Calculations on Ru7Si2O12 (space group C2/c) with vdW-DF-cx (remark: doubtful: it includes the strain energy of another functional's geometry) yield an E_form of -0.97 eV per atom.
In the lab, LiFeO2 (alloy, Fm-3m) shows a formation enthalpy of -750.7 kJ/mol (solution calorimetry). Calculations on LiFeO2 (space group I41/amd) with PBEsol yield an E_form of -1.61 eV per atom.
With PBEsol, we obtain for Mo2BaO4 (space group I41/amd) an E_form of -1.79 eV per atom.
Calculations on Au8Pd3 (space group C2/m) with MS-PBEl (remark: doubtful: it includes the strain energy of another functional's geometry) yield an E_form of -0.09 eV per atom.